DFT results

Task: estimate the HSE06@PBE result for an isolated sheet of monoclinic BiSbSeTe₂ (space group C2/m, no. 12) (3-layer stack).
Answer: IP 4.91 eV

Q: What does optB86b-vdW give for the (100) tetragonal SnSi₂Ge₃ surface (space group I-4m2, no. 119) (4.0 Å film with H-terminated surfaces)?
A: The IP is 4.78 eV.

Task: estimate the HSEsol result for the (100) monoclinic ordered Ge₀.₈Si₀.₂ surface (space group C2/m, no. 12) (17.1 Å film with H-terminated surfaces) (remark: doubtful: the cell's symmetry or starting geometry may have kept it from a lower structure).
Answer: IP 4.85 eV

Q: What does DFT-PBE give for the (010) surface of GaAlSe3 (space group Cc) (10.3 Å film)?
A: The IP is 5.96 eV.

Q: What does PW91 give for the (11-20) trigonal ordered Ga₀.₅Al₀.₅P surface (space group P3m1, no. 156) (9.7 Å thin film)?
A: The IP is 5.59 eV.

Q: What does HSE06@PBE give for the (10-10) wurtzite ZnS surface (9.8 Å thin film)?
A: The IP is 6.78 eV.
In the lab, ZnS (phase not stated) shows an ionisation energy of 7.5 eV (photothreshold).

Q: What does optB86b-vdW give for the (100) surface of GeSi3 (space group Pmn21) (7.8 Å film, hydrogen-capped)?
A: The IP is 4.96 eV.

Q: What does r²SCAN+D3(BJ) give for a sheet of GaS?
A: The IP is 6.55 eV.

Task: estimate the DFT (LDA) result for the (10-10) wurtzite CdS surface (space group P6₃mc, no. 186) (7.1 Å thin film).
Answer: IP 6.18 eV
Measurements on CdS (P63mc) find an ionisation energy of 7.26 eV (photoemission).

Q: What does DFT-PBEsol give for the (100) facet of tetragonal HfO₂ (hafnium oxide) (space group P4₂/nmc, no. 137) (3.6 Å thin film)?
A: The IP is 6.13 eV.

Q: What does DFT-PBEsol give for the (11-20) trigonal PbSi₃C₄ surface (space group P3m1, no. 156) (8.1 Å thin film)?
A: The IP is 4.22 eV.

Task: estimate the DFT (LDA) result for the (10-10) h-BN-type MgO surface (15.1 Å thin film).
Answer: IP 5.56 eV
As measured, MgO (Fm-3m) has an ionisation energy of 6.7 eV (MIES).

Q: What does DFT-PBEsol give for the (11-20) facet of rhombohedral BiSb (bismuth antimonide) (space group R3m, no. 160) (8.9 Å thin film)?
A: The IP is 4.36 eV.

Task: estimate the DFT-PBE result for the (11-20) facet of rhombohedral InGa₂Al₂As₅ (indium gallium aluminum arsenide) (space group R3m, no. 160) (4.1 Å thin film).
Answer: IP 5.35 eV

Task: estimate the WC result for the (110) chalcopyrite CdGeP₂ surface (8.1 Å thin film).
Answer: IP 5.35 eV

Q: What does PBE+D3 give for the (010) monoclinic ordered Ga₀.₅Al₀.₅N surface (space group Cm, no. 8) (4.7 Å thin film)?
A: The IP is 5.46 eV.